First-principles data

According to SCAN, LaTiAl2O6 (I-42m) has a net spin moment of 0.10 μB/atom.
According to PBE+U, LiFeS2O8 (C2/m) (+1.5% (100) biaxial strain) has a net spin moment of 0.42 μB/atom.
At the DFT-r2SCAN level, perovskite NaCoF3 shows a net spin moment of 0.00 μB/atom.
According to DFT-PBEsol, Mn2BiCl (P-6m2) has a net spin moment of 0.00 μB/atom.
According to r²SCAN+rVV10, MnFe4 (Fmmm) has a net spin moment of 2.03 μB/atom.
At the DFT-PBEsol level, MnSe (R-3m) (using the MnS cell parameters) shows a net spin moment of 0.00 μB/atom.
At the DFT-PBE level, Mn2AuAl (Pmmm) shows a net spin moment of 1.56 μB/atom.
According to DFT-PBEsol, SrCaCo2O5 (Pmmm) (-1.6% biaxial strain in the (001) plane) has a net spin moment of 0.55 μB/atom.
In experiments on GdRu2Si2 (I4/mmm), the saturation moment per atom is 1.4 μB (ThCr2Si2-type tetragonal, forced ferromagnetic, single crystal, 5 K, magnetization). At the DFT-r2SCAN level, GdRu2Si2 (I4/mmm) shows a net spin moment of 1.44 μB/atom.
As measured, MnCoP (Pnma) has a saturation moment per atom of 1 μB (approximate). According to DFT-PBE, MnCoP (Pnma) has a net spin moment of 0.99 μB/atom.
Measurements on CoFe (Pm-3m) find a saturation moment per atom of 2.42 μB (ordered alloy). According to PW91, CoFe (Pm-3m) has a net spin moment of 2.19 μB/atom.
At the DFT-PBEsol level, TiCrCo2Sb2 (R3m) shows a net spin moment of 0.33 μB/atom.
According to DFT-r2SCAN, TiSiGeNbO8 (I-4m2) has a net spin moment of 0.08 μB/atom.
At the vdW-DF-cx level, Fe6Co5Ni (Pmmm) shows a net spin moment of 2.17 μB/atom.
At the WC level, Fe3Co2Mn (P-3m1) (using the Fe3Co2Pt cell parameters) shows a net spin moment of 2.22 μB/atom.
According to DFT (LDA), ordered VS1.5Se0.5 (P-6m2) (ordering with P-6m2 symmetry, 15% of pairs unlike) has a net spin moment of 0.18 μB/atom.